How well do first-principles methods describe C16H22Br2N2 (P-1)?

Volume
- calculated, r²SCAN+rVV10: 9.34 Å³/atom
- experiment: 9.96 Å³/atom (298 K, diffraction)